Calculated properties

| crystal | symmetry | system | functional | remark | result | expt. |
|---|---|---|---|---|---|---|
| NaLiIr2O4 | P2/m | - | GGA-PBE | doubtful | hole effective mass (harmonic mean over directions) 2.352 m0 | - |
| Zr2PbBaO6 | P4/mmm, no. 123 | - | GGA-PBEsol | - | density ρ 7.148 g/cm^3; mean nearest-neighbor separation 2.251 angstrom; a 4.168 angstrom; c 8.330 angstrom; Zr-site bond length averaged over the 6 nearest neighbours 2.084 angstrom | - |
| CdSc2O4 | Fd-3m | - | GGA-PBE | - | CBM effective mass 0.35 m0 | - |
| TaLi7O6 | R3, no. 146 | under uniaxial strain of +4.5% in the [0001] direction | HSE06@PBE | - | computed minimum direct band gap 6.687 eV | - |
| RuCo2NiSi8 | Cm | - | GGA-PBE | - | mean atomic volume 13.5 Å³ per atom | - |
| GaTaP | P-62m, no. 189 | under uniaxial strain of +1.5% in the [0001] direction | MACE-MPA-0 (machine-learned potential) | - | mean atomic volume 15.9 Å³ per atom | - |
| Al2NP | P-3m1, no. 164 | - | rev-vdW-DF2 | - | mean atomic volume 11.8 Å³ per atom | - |
| rutile WO2 | P42/mnm, no. 136 | - | PET-MAD-S 1.6 (machine-learned potential) | - | B0 276 GPa | - |
| TaBSn2 | P3m1, no. 156 | - | r²SCAN | - | lowest optical-branch frequency at the BZ center (negative for an imaginary mode) 77.37 1/cm | - |
| Nb2TaCN2 | P-6m2, no. 187 | biaxially strained by +4.5% in the (0001) plane | GGA-PBEsol | - | perpendicular strain ε⊥ along the (0001) normal -1.288 % | - |
| GaInSc2S6 | Cm, no. 8 | - | GGA-PBEsol | - | lowest optical-branch frequency at the BZ center (negative for an imaginary mode) 57.66 1/cm | - |
| FeMg2O6 | - | 2D form | BLYP | doubtful | work function φ 7.80 eV | - |
| MoZrN2 | P-6m2, no. 187 | biaxially strained by +1.5% in the (0001) plane | DFT-LDA | - | DOS near EF (about ±0.2 eV) 0.286 states/eV per atom; average band velocity magnitude at EF 2.277 10⁵ m/s | - |
| Sn2Pb3O7 | Cmcm, no. 63 | - | MACE-MPA-0 (machine-learned potential) | - | mean atomic volume 15.1 Å³ per atom | - |
| BaSrAl8 | Cmmm | +1.6% uniaxial strain along [100], other dimensions held | SevenNet-0 (machine-learned potential) | - | lowest optical-branch frequency at the BZ center (negative for an imaginary mode) 35.38 1/cm | - |
| Sn4ZnSe5 | I4/mmm | - | r²SCAN | doubtful | DOS near EF (about ±0.2 eV) 0.052 states/eV per atom | - |
| Zn2SSe | P-4m2 | - | GGA-PBE | - | C33 88.35 GPa; C44 40.93 GPa; Poisson's ratio (Voigt–Reuss–Hill average) 0.295; speed of sound (longitudinal, polycrystalline) 4.740 km s⁻¹; speed of sound (shear waves, polycrystal) 2.555 km s⁻¹; Debye temperature from elastic constants 304.0 K | - |
| AlSb | F-43m, no. 216 | +3% axial strain along [001] at fixed cross-section | GGA-PBEsol | - | computed energy gap 1.07 eV | unstrained AlSb (F-43m): band gap = 1.6 eV |
| Mo2Se3Te | P3m1, no. 156 | biaxially strained by +2.4% in the (0001) plane | PBE+D2 | - | CBM effective mass 0.68 m0 | - |
| TaO2F | P4/mmm, no. 123 | - | GW (G₀W₀@PBE) | - | computed minimum direct band gap 3.963 eV | TaO2F (Pm-3m): optical gap = 4.1 eV (powder, diffuse reflectance) |
| MoSSe | P-6m2, no. 187 | +3% axial strain along [11-20] at fixed cross-section | rev-vdW-DF2 | - | hole effective mass (harmonic mean over directions) 0.782 m0; strain energy 9.425 meV per atom; applied uniaxial stress (σ > 0 for tension) 5.297 GPa | - |
| Sn4Cu3Pt | P2/m, no. 10 | biaxially strained by -1% in the (010) plane | GGA-PBE | - | mean biaxial stress (tension positive) -1.097 GPa | - |
| AgCu11Al4 | P-4m2 | - | PET-OMAD-S (machine-learned potential) | - | B0 131 GPa | - |
| HfPtS2Se2 | P2/m | - | PBE+D3(BJ) | - | mean atomic volume 21.4 Å³ per atom | - |